Computed values

formula; space group; case; functional; result
Ba₃Sm₄O₉; R3; -; the Hubbard-I limit (on PBEsol, with multiplets scaled to measurement); "f-ion oxidation state (Hubbard-I) 3; Hubbard-I excitation energy for fⁿ → fⁿ⁺¹ + valence-band hole 4.3 eV"
MgCr₃Te₆; P-31m; transition: Curie; r2SCAN fit to orders; "mean-field estimate of the Curie point from Jij fitted to spin-configuration energies 601 K; Curie-Weiss temperature from energy mapping 600 K; magnon bandwidth from energy mapping 164 meV; Dsw (energy-mapping method) 479 meV Å²"
ScIr₆SnB; F-43m; (111) facet; r²SCAN; surface energy 2.23 J/m2
SrCa₃Ti₃VN₈; Pmm2; double counting: fixed, bands: pbesol, kelvin: 600; PBEsol+DMFT at 600 K with a fixed double counting, paramagnetic; "DMFT bandgap Eg in the PM phase 0.0 eV; correlation-induced mass enhancement calculated with DMFT 1.95; Sommerfeld coefficient γ per formula unit from DMFT 12.5 mJ/(mol K²); maximum persistent local moment μ_loc (one Cartesian component, paramagnetic DMFT) 0.61 μB; highest DMFT-calculated instantaneous local moment along the quantization axis 1.68 μB"
Ta₂Zn₄N; P3; -; r²SCAN; formation energy per atom -0.37 eV/atom
Ag₃Sn₅Bi₂; Pm; -; r2SCAN+rVV10; net magnetization 0.00 μB/atom
TcAlC₂; P6₃/mmc; (10-13) facet; r²SCAN; surface energy 2.77 J/m2
Cs2BiCu3F11; Cm; -; a learned potential, on a structure that the potential relaxed and DFT didn't; "equilibrium volume V0 from ML force field relaxation only (no DFT relaxation) 16.83 Å^3/atom; ΔEf with both energy and relaxation from an ML potential instead of DFT -2.246 eV/atom; ML-potential decomposition energy (negative if stable, structure relaxed by the potential and not by DFT) 30 meV/atom"
Ca3Sb; C2/m; -; r²SCAN; "mass per unit volume 2.91 g/cm3; E_compound − E_competing phases 28 meV/atom; cohesive energy 2.97 eV/atom; total DOS at the Fermi energy 0.25 per eV per atom"
Sr4ON2; C2/m; -; r²SCAN; volume per atom 21.9 Å^3/atom
BaFeTe3; P21/c; -; r²SCAN; "largest atom-resolved magnetic moment 3.18 μB; magnetization 0.00 T; ferromagnetic stabilization energy relative to the lowest competing magnetic order -85 meV per magnetic atom"
CdPo; P42/mnm; -; r²SCAN; net magnetization 0.00 μB/atom
V₄O₄(PO₄)F; P4/n; -; r2SCAN+U; formation energy per atom -2.54 eV/atom
Ti₂RuO; Pmm2; -; r²SCAN; calculated Eg 0.00 eV
FeSn2Sb; I41/acd; -; r²SCAN; net magnetization 0.00 μB/atom
Li(CF₄)₃(PF₆); R3; -; r2SCAN+rVV10; volume per atom 12.6 Å^3/atom